Task: estimate the DFT-PBEsol result for PbGe8C (space group R3m).
Answer: volume 22.1 Å³/atom

Task: estimate the DFT-PBEsol result for CaAg2PbSSe3 (space group P1).
Answer: volume 24.4 Å³/atom

Task: estimate the DFT-PBEsol result for the Mg-Ti-Au compound MgTiAu4 (space group Cmmm).
Answer: volume 16.7 Å³/atom

Task: estimate the DFT-PBEsol result for Pb4SnSe2Te3 (space group Imm2).
Answer: volume 31.0 Å³/atom

Q: What does DFT-PBEsol give for In2Ga3Al2As7 (space group R3m)?
A: The volume is 24.3 Å³/atom.

Q: What does DFT-r2SCAN give for Ti2ZrMoC4 (space group C2/m)?
A: The volume is 10.8 Å³/atom.

Q: What does PET-OMat-S (machine-learned potential) give for the Ta-Au compound Ta3Au (space group Cmmm) (at 8 GPa)?
A: The volume is 17.3 Å³/atom.
In experiments on Ta3Au (Pm-3n) at ambient pressure, the volume is 17.78 Å³/atom (diffraction).

Q: What does HISS+SOC give for the tantalum molybdenum nitride Ta3MoN2 (space group P3m1) (+3% (0001) biaxial strain)?
A: The volume is 13.2 Å³/atom.

Task: estimate the rSCAN result for the Ta-Au-Al compound Ta2AuAl (space group I4/mmm).
Answer: volume 16.8 Å³/atom

Q: What does revTPSS give for the zirconium tungsten germanide ZrWGe (space group P4/nmm)?
A: The volume is 17.4 Å³/atom.

Q: What does r²SCAN-L give for the Co-Mn-Ga compound Co2MnGa (space group P4/mmm) (initial space group P4/mmm, form 1)?
A: The volume is 11.6 Å³/atom.

Task: estimate the DFT-HSE06 result for NaSrSb (space group P63/mmc).
Answer: volume 31.8 Å³/atom

Q: What does PET-OMAD-S (machine-learned potential) give for the strontium palladium bismuth antimonide Sr4Pd8Bi3Sb (space group Fmm2) (+1.5% (010) biaxial strain)?
A: The volume is 24.0 Å³/atom.

Q: What does DFT-r2SCAN give for alpha-V2O5 (space group Pmmn)?
A: The volume is 12.5 Å³/atom.
As measured, V2O5 (Pmmn) has a volume of 12.80 Å³/atom (292 K, diffraction).

Q: What does DFT-PBEsol give for the Sc-Mn-Pt compound ScMnPt2 (space group P4/mmm)?
A: The volume is 15.4 Å³/atom.

Task: estimate the DFT-PBEsol result for the iron cobalt silicide FeCo3Si2 (space group C2/m) (at 2.5 GPa).
Answer: volume 10.4 Å³/atom

Task: estimate the r²SCAN+rVV10 result for the V-Mo compound V3Mo5 (space group Im-3m).
Answer: volume 14.6 Å³/atom

Task: estimate the PET-OMAD-S+D3(BJ) (machine-learned potential) result for C6N12O16 (space group P21/c) (at 2 GPa).
Answer: volume 10.7 Å³/atom
As measured, C6N12O16 (P21/c) at ambient pressure has a volume of 12.14 Å³/atom (298 K, diffraction).

Task: estimate the PET-MAD-S 1.6 (machine-learned potential) result for the titanium telluride Ti3Te (space group Pm-3n) (uniaxial strain ∥ [001]: +2%).
Answer: volume 17.4 Å³/atom

Task: estimate the vdW-DF2 result for ordered In0.375Ga0.625Sb0.625As0.375 (space group Pmm2).
Answer: volume 32.9 Å³/atom

Task: estimate the DFT-r2SCAN result for the bismuth molybdenum nitride BiMoN2 (space group R-3m).
Answer: volume 13.9 Å³/atom

Q: What does r²SCAN+D3(BJ) give for C30H18 (space group P21/c) (at 6 GPa)?
A: The volume is 7.5 Å³/atom.
Measurements on C30H18 (P21/c) at ambient pressure find a volume of 9.30 Å³/atom (100 K, diffraction).

Q: What does DFT-PBEsol give for La2InTe (space group R-3m) (C2/m order)?
A: The volume is 33.2 Å³/atom.

Q: What does MACE-MPA-0+D3(BJ) (machine-learned potential) give for Au2TeBr6 (space group R-3)?
A: The volume is 30.4 Å³/atom.